First-principles data

* Ti3GaO in Cmcm: PBEsol V/N 13.2 Å^3/atom
* CdSnSCl2 in Cmcm: LDA V/N 23.2 Å^3/atom
* tetragonal perovskite HfSrO₃: MS-B86bl V/N 13.9 Å^3/atom
* monoclinic Bi₂Te₂O₇ in C2/m, monoclinic: r2SCAN V/N 16.7 Å^3/atom
* tetragonal Ta₃In intermetallic in P4/mmm, tetragonal: HISS V/N 18.5 Å^3/atom
* monoclinic Sc₆AsP₂Sb₂Bi in C2/m, monoclinic: PET-MAD-S 1.6 (machine-learned potential) V/N 22.5 Å^3/atom
* tetragonal ordered Hf₀.₇₅Zr₀.₂₅O₂ in P-42m, tetragonal: MACE-MPA-0 (machine-learned potential) (remark: doubtful: this method may have relaxed the cell to another structure than the given one) V/N 11.4 Å^3/atom
* Ga3Al2P5 in Imm2: r2SCAN V/N 20.4 Å^3/atom
* hexagonal Ti₂CSb in P6₃/mmc, hexagonal: r2SCAN V/N 14.9 Å^3/atom
* triclinic ordered Pb₂SnMgTe₁.₅S₂.₅ in P1, triclinic: PBEsol V/N 27.0 Å^3/atom
* LiOsF6 in R-3: r2SCAN V/N 12.5 Å^3/atom
* matlockite-type PbFI: rev-vdW-DF2 V/N 26.5 Å^3/atom [lab value: volume 26.33 Å³/atom (293 K, diffraction)]
* θ-CuAl₂: r2SCAN V/N 14.4 Å^3/atom [lab value: volume 14.96 Å³/atom (diffraction)]
* hexagonal Cu₃Sn intermetallic in P6₃/mmc, hexagonal: PET-MAD-S 1.6 (machine-learned potential) V/N 14.1 Å^3/atom [lab value: Cu3Sn (Cmcm): volume 14.28 Å³/atom (293 K, diffraction)]
* Ag3Al7 in C2/m: r2SCAN V/N 16.4 Å^3/atom
* Pt2Pd3Zn2 in C2/m: PBEsol V/N 14.3 Å^3/atom